## h-ScN (P63/mmc)
PET-OMAD-S+D3(BJ) (machine-learned potential) results
V/N: 13 Å^3/atom
experiment: ScN (Fm-3m): volume 10.94 Å³/atom (diffraction)

## monteponite (cadmium oxide), pressure: 16 GPa
GGA-PBEsol results
V/N: 12 Å^3/atom
experiment: CdO (Fm-3m) at ambient pressure: volume 12.95 Å³/atom (diffraction)

## tetragonal TaTi4C5 (I4/mmm)
PET-MAD-S 1.6 (machine-learned potential) results
V/N: 10 Å^3/atom

## orthorhombic Cu5CoSn2 (Pmm2), pressure: 10 GPa
r²SCAN results
V/N: 13 Å^3/atom

## trigonal ordered Cd0.5Zn0.5Te (P3m1)
LDA results
V/N: 30 Å^3/atom

## wurtzite ZnTe (P63mc)
PET-MAD-S 1.6 (machine-learned potential) results
V/N: 29 Å^3/atom
experiment: volume 27.59 Å³/atom (diffraction)

## monoclinic ordered Ge0.8Si0.2 (C2/m), ε_biax = +0.8% in the (100) plane
PET-OMat-S (machine-learned potential) results
V/N: 23 Å^3/atom

## Y2S2Te (I4/mmm), at 2 GPa
GGA-PBEsol results
V/N: 25 Å^3/atom